DFT results

According to r²SCAN+rVV10, AgNi2Au2Sn (space group Imm2) has a density of states within about 0.4 eV of the Fermi level of 0.711 states/eV per atom. According to HSE06, Na2Fe2OS2 (space group I4/mmm, tetragonal) has a volume of 16.5 Å³ per atom. At the TPSS level, CsBrI2 (space group R-3m, rhombohedral) (remark: doubtful) shows a hole mass (harmonic mean over directions) of 2.076 m_e. According to r²SCAN, Co3Cu (space group Immm, orthorhombic) has a lattice constant a of 3.540 Å, a lattice constant b of 3.526 Å, a lattice constant c of 7.066 Å, a density of 9.050 g/cm³, a mean distance to the nearest neighbour of 2.495 Å and a mean distance from Cu to its 12 nearest neighbours of 2.498 Å. At the PBEsol level, ordered Mg0.25Cd0.25Hg0.5S (space group Cm, monoclinic) shows a mean electron effective mass of 0.07 electron masses. According to rev-vdW-DF2, LuSc3Zn2In2 (space group I4mm) (remark: doubtful: it includes the strain energy of another functional's geometry) has an energy of mixing from Sc2ZnIn and Lu2ZnIn in the P4/mmm structure of 3.695 meV/atom. According to PBEsol, CuHg2ScTe4 (space group Cm, monoclinic) has a volume of 31.6 Å³ per atom. According to PET-OMAD-S (machine-learned potential), 3R-silver aluminum oxide (under 12 GPa) has a volume of 10.3 Å³ per atom. In experiments on AgAlO2 (P63/mmc) at ambient pressure, the volume is 11.09 Å³/atom (diffraction). According to r²SCAN, RbCuCl2 (space group C2/m, monoclinic) has a mean electronic relative permittivity of 2.143 and a long-wavelength refractive index (mean over directions) of 1.464. At the HSE06 level, Au2ZnCl4 (space group I-42m, tetragonal) shows a calculated band gap of 2.35 eV. At the r²SCAN level, AuBiOTe (space group Cmme, orthorhombic) shows a volume of 21.8 Å³ per atom. According to PBEsol, ScZrRh6 (space group P4/mmm, tetragonal) has a volume of 14.7 Å³ per atom. At the r²SCAN level, ordered Mg0.4Zn0.6S0.6Te0.4 (space group R3m, rhombohedral) (lattice fixed to that of Cd2Zn3S3Te2) shows a calculated band gap of 0.73 eV. At the r²SCAN level, LuSc3S4F4 (space group I4mm, tetragonal) shows a formation energy of -3.08 eV per atom. At the PBEsol level, La2STeH2 (space group P-3m1, trigonal) shows a highest zone-centre vibration of the computed cell of 1033 cm⁻¹. According to HISS, Ti4IrAg (space group P4/mmm, tetragonal) has a lowest optical phonon at the zone centre (negative if imaginary) of 88.67 cm⁻¹.